First-principles data

Crystal & Space group & Case & Functional & Result & observed \\
\hline
Ba3ZnSe4 & R-3c & -0.8% uniaxial strain along [0001] & evGW@r2SCAN & computed energy band gap 3.14 eV & - \\
RbCl$_3$ & R$\bar{3}$m & lattice parameters set to KCl$_3$ values & PBEsol & mean nearest-neighbor separation 2.486 Å & - \\
Pt$_3$Ir$_2$Co$_5$ & P3m1 & (0001) biaxial strain, ε = +0.75% & r²SCAN & computed energy band gap 0.00 eV & - \\
Au3Cu2 & R-3m & - & r2SCAN+SOC & volume 15.3 Å³ per atom & - \\
Pr$_2$HfN$_2$S$_2$ & I4/mmm & - & PBEsol & density 7.481 g/cm³; mean nearest-neighbor separation 2.380 Å; cell parameter a 4.167 Å; lattice parameter c 14.13 Å; average distance from the Pr site to its 14 nearest neighbors 3.046 Å & - \\
In$_2$Si$_2$O$_7$ & P2$_1$/m & - & PBEsol & volume 11.8 Å³ per atom & In2Si2O7 (C2/m): volume 11.89 Å³/atom (300 K, diffraction) \\
ordered CdSe$_{0.5}$Te$_{0.5}$ & P3m1 & under +4.5% shear between [0001] and [11$\bar{2}$0] & HSE06 & mean nearest-neighbor separation 2.706 Å; shortest Te–neighbor distance in the first coordination shell 2.794 Å; maximum first-shell bond length around tellurium 2.847 Å & - \\
WIr$_3$Co$_2$ & C2/m & uniaxially strained by -1.5% along [001] & PBEsol & DOS near E$_F$ (about ±0.2 eV) 1.145 states/eV per atom; spin polarization P close to the Fermi level -21.95 %; largest atomic spin magnetic moment 1.043 Bohr magnetons; E$_{strained}$ − E$_{unstrained}$ 2.781 meV per atom; σ (uniaxial, tension positive) -4.339 GPa & - \\